Compound, Space group, Case, Method, Remark, Result, measured
Al5P4As, R3m, "neutral Al vacancy (site 3 of 5), 30-atom cell", HSE06+D3(BJ), "doubtful: the moment doesn't fit the electron count, so bands are partly filled on this k-mesh", calculated widest gap near the Fermi level 0.934 eV; calculated gap between filled and empty levels 0.000 eV; net spin moment of the cell 2.5 μB; largest spin moment on one atom 0.314 μB, -
BiSb3Se2Te4, P1, "neutral Sb vacancy defect (site 2 of 3), 30-atom cell", PBE+D3(BJ), -, mean outward shift of the defect site's first shell of neighbours -0.036 Å; largest shift of a host atom 0.185 Å, -
tungsten mononitride, P-3m1, "neutral H interstitial, 36-atom cell", DFT-PBE, -, density of states within about 0.4 eV of the Fermi level 0.408 states/eV per atom, -
Ca2Mg4AsBi3, P3m1, "neutral Bi vacancy (site 3 of 3), 30-atom cell, from the pure elements", DFT (r2SCAN), -, formation energy 3.26 eV, -
diamond cubic silicon, -, "neutral vacancy, 32-atom cell", DFT-PBE, -, mean outward shift of the defect site's first shell of neighbours -0.107 Å; largest shift of a host atom 0.107 Å, -
thallium chloride, Fm-3m, "neutral Cl vacancy defect, 32-atom cell, Cl-rich", SevenNet-l3i5 (machine-learned potential), -, formation energy 2.23 eV, -
ordered NiP0.5As0.5, P-6m2, -, PET-OMat-S (machine-learned potential), -, volume 13.4 Å³/atom, -
cubic rubidium sulfide, -, "(111) surface, 13.6 Å film", DFT (r2SCAN), -, ionization energy 3.00 eV, -
GaAl2As3, P3m1, "(11-20) surface, 6.0 Å film", optB88-vdW, -, electron affinity 4.99 eV, -
2H-WS2, P63/mmc, "sheet, 3 layers", rev-vdW-DF2, -, calculated band gap 1.21 eV, "WS2 (monolayer, P63/mmc): optical gap = 2.0 eV (monolayer, film, photoluminescence)"
YScAs2, P4/mmm, "(110) surface, 8.4 Å film", DFT-PBEsol, -, work function 3.95 eV, -
Ga4Al4As3Sb5, P1, "Hg substituting for Ga (site 1 of 4), 1 in 8", DFT-PBE, -, lattice constant a 4.258 Å; lattice constant b 7.405 Å; lattice constant c 14.75 Å; mean distance from the doped site to its 4 nearest neighbours 2.730 Å; change in volume per atom 0.790 %, -